Crystal; Symmetry; System; Method; Volume per atom [A^3/atom]; experiment
CdMn2ZnSe4; No. 6; +3% (100) biaxial strain; MACE-MPA-0 (machine-learned potential); 27.5; -
Zn5SeTe4; No. 44; -; PET-OMat-S (machine-learned potential); 28.3; -
HfV3O8; No. 47; -; MACE-MPA-0 (machine-learned potential); 11.0; -
Te5Se7; No. 1; -1% (001) biaxial strain; DFT-PBEsol; 27.0; -
B2 YZn; Pm-3m; -; WC; 21.7; volume 22.56 Å³/atom (diffraction)
cobalt monogermanide (CoGe); No. 62; -; DFT-PBE; 13.4; -
InGa2AlO6; No. 146; +1.5% (0001) biaxial strain; MACE-MPA-0 (machine-learned potential); 10.5; -
Pb3ZrTi2O9; No. 6; +0.75% (001) biaxial strain; DFT-PBEsol; 13.3; -
Ni; Fm-3m; -; r2SCAN+rVV10; 10.4; volume 10.94 Å³/atom (diffraction)
GaAlPBi; No. 6; -; DFT-PBE; 26.6; -
La2Zr2O7; Fd-3m; -; DFT-PBE; 14.5; volume 14.26 Å³/atom (diffraction)
Eu3Ga2P4; No. 15; -; PBE+U; 24.6; volume 24.00 Å³/atom (90 K, diffraction)
tungsten mononitride (WN); No. 194; -; DFT-PBE; 10.2; WN (P-6m2): volume 10.23 Å³/atom (diffraction)
cubic cesium lead trifluoride; No. 221; +2% (001) biaxial strain; DFT (LDA); 21.6; unstrained CsPbF3 (Pm-3m): volume 21.77 Å³/atom (diffraction)
EuSrO2; No. 123; -; DFT-PBE; 16.9; -
Ni6As2P; P-6; +1.5% biaxial strain in the (0001) plane; SevenNet-l3i5 (machine-learned potential); 12.1; -
potassium iodoplatinate (K2PtI6); No. 225; -; AM05; 39.5; K2PtI6 (P4/mnc): volume 37.90 Å³/atom (diffraction)
Li2TaNbO6; No. 148; at 12 gigapascals; DFT-PBE; 10.1; -
PbMoO3Se; Amm2; -; DFT-PBEsol; 18.1; -
zinc-blende InSb; F-43m; -; CHGNet 0.3.0+D3(BJ) (machine-learned potential); 35.3; volume 33.85 Å³/atom (diffraction)
AgCu6In5; No. 156; at 2 gigapascals; MACE-MPA-0 (machine-learned potential); 17.9; -
Ti8Si5Ge3; P2/m; -; PET-MAD-S 1.6 (machine-learned potential); 15.0; -
Sn2Si3; No. 8; -1% (001) biaxial strain; DFT-PBEsol; 24.9; -
ReMoN2O2; No. 7; at 4 gigapascals; DFT-PBE; 10.0; -